First-principles data

Formula & Symmetry & observed & Theory & Remark & Result \\
\hline
KInW2O8 & P-3m1 & KInW2O8 (P-3c1): volume 17.56 Å³/atom (diffraction) & PBEsol & - & average volume per atom 18 Å³/atom \\
Sr4Pt & #10 & - & HSE06 & without LO-TO splitting & maximum zone-center phonon frequency (no LO-TO splitting) 131 cm⁻¹ \\